First-principles data

LDA+U run on ZnO (zinc oxide), (10-10) surface plane, t_film = 5.6 Å finished: electron affinity = 4.86 eV; vs observed: electron affinity 4.6 eV ((10-10) face)